Calculated properties

## Ni2PdPtGe4 (Pm)
DFT (PBEsol) results
formation energy: -0.41 eV/atom

## ordered HgSe0.5S0.5 (P-4m2)
DFT (PBEsol) results
formation energy: -0.18 eV/atom

## platinum silicide (PtSi) (P63mc)
DFT (PBE) results
remark: doubtful: it includes the strain energy of another functional's geometry
formation energy: -0.35 eV/atom
measured: PtSi (Pnma): formation enthalpy -120 kJ/mol, or -0.62 eV/atom (298.15 K)

## TaScCa2O6 (P4/mmm)
SevenNet-0 (machine-learned potential) results
formation energy: -3.10 eV/atom

## scandium aluminate (ScAlO3) (Cm)
r2SCAN meta-GGA results
remark: doubtful: it includes the strain energy of another functional's geometry
formation energy: -3.45 eV/atom

## In3Ga2AlSb6 (P3m1)
TPSS results
remark: doubtful: it includes the strain energy of another functional's geometry
formation energy: -0.06 eV/atom

## Ga2Ni2YC (I4/mmm)
DFT (PBE) results
formation energy: -0.24 eV/atom

## AsTaO4 (Cmcm)
WC results
remark: doubtful: it includes the strain energy of another functional's geometry
formation energy: -2.04 eV/atom

## ZrIr6Ge3Si3 (P-6m2)
PET-OMat-S (machine-learned potential) results
formation energy: -0.31 eV/atom

## Li2Mn3SbO8 (C2/m)
vdW-DF results
formation energy: -1.95 eV/atom

## Hf2GeSn (R3m)
PET-OMat-S (machine-learned potential) results
formation energy: 0.06 eV/atom

## MnFe3 (Cmmm)
SevenNet-l3i5 (machine-learned potential) results
formation energy: 0.02 eV/atom

## Y4InN5 (R-3m)
MACE-MPA-0 (machine-learned potential) results
formation energy: -1.34 eV/atom

## AgNiAsCl (R3m)
SevenNet-0 (machine-learned potential) results
remark: doubtful: it relaxed to a cell whose proportions differ from the given one's by over 8%
formation energy: -0.22 eV/atom

## Hf2LaKO6 (I-42m)
vdW-DF-cx results
remark: doubtful: it includes the strain energy of another functional's geometry
formation energy: -3.51 eV/atom

## dyscrasite (Ag3Sb) (Pmm2)
AM05 results
remark: doubtful: it includes the strain energy of another functional's geometry
formation energy: 0.08 eV/atom
measured: formation enthalpy 1.13 kJ/mol (powder, EMF of galvanic cells against temperature)

## YSc4In2N7 (Cm)
DFT-LDA results
remark: doubtful: it includes the strain energy of another functional's geometry
formation energy: -1.65 eV/atom

## Al5P3As2 (R3m)
DFT (PBE) results
formation energy: -0.56 eV/atom

## ordered GaP0.4As0.6 (Imm2)
DFT-LDA results
remark: doubtful: it includes the strain energy of another functional's geometry
formation energy: -0.34 eV/atom

## InGa3B2N6 (P3m1)
vdW-DF-C09 results
remark: doubtful: it includes the strain energy of another functional's geometry
formation energy: -0.03 eV/atom

## MoSi3C4 (P3m1)
SCAN results
remark: doubtful: it includes the strain energy of another functional's geometry
formation energy: -0.07 eV/atom

## Zn4CdMg3O8 (Pm)
MACE-MPA-0 (machine-learned potential) results
formation energy: -1.95 eV/atom

## AgLiCO3 (Cc)
DFT (PBEsol) results
formation energy: -1.34 eV/atom

## Al2GaInO6 (R32), ordered R32 structure with 0% unlike-atom pairs
DFT (PBEsol) results
formation energy: -2.43 eV/atom